First-principles data

crystal	symmetry	method	volume per atom [A^3/atom]	lab value
LiY₂Sn₆	Cmmm, orthorhombic	r2SCAN	25	-
Mg₂NbN₃	Cmc2₁, orthorhombic	r2SCAN	13	-
SmNi₄As₂	P4₂/mnm, tetragonal	r2SCAN	14	-
K₄BeP₂	R3̄m, rhombohedral	r2SCAN	32	volume = 32.36 Å³/atom (diffraction)
Ca6In2O	Fm-3m	r2SCAN	27	-
Na4GaAl2Si3O12Br	Cc	r2SCAN	16	-
Ti₆O₂N	P3̄1m, trigonal	r2SCAN	12	-
MnPtSb	F-43m	r2SCAN	20	volume = 19.81 Å³/atom (diffraction)
rock-salt tantalum(IV) carbide	-	r2SCAN	11	volume = 11.04 Å³/atom (diffraction)
Cu₂CdGeTe₂S₂	C2, monoclinic	r2SCAN	24	-
Ba2Sn	Pnma	vdW-DF3-opt2	42	-
BaPdS₂	Cmcm, orthorhombic	r2SCAN+U	26	-
α-bismuth trioxide	-	HSEsol	16	volume = 16.47 Å³/atom (diffraction)
KV2I6	P-31m	r2SCAN	40	-
PrZrN2	R-3m	r2SCAN	14	-
trigonal strontium digermanide	-	vdW-DF-cx	25	volume = 25.11 Å³/atom (diffraction)
Hf₃CBi	Pm3̄m, cubic	r2SCAN+rVV10	19	-
Sr2Au9Zn3	C222	r2SCAN+rVV10	19	-
Mg₄In₅Ga	P1̄, triclinic	r2SCAN	23	-
MnV₂O₅	Cmcm, orthorhombic	r2SCAN+U	13	-
Mn₅Ga₂Si	I4/mmm, tetragonal	r2SCAN	13	-
MnGa₂	P4/mmm, tetragonal	r2SCAN+rVV10	16	-
Nb₃C₂	Fddd, orthorhombic	r2SCAN	13	-
scandium(III) tellurite (Sc₂(TeO₃)₃)	P2₁/c, monoclinic	r2SCAN	15	volume = 14.97 Å³/atom (298 K, diffraction)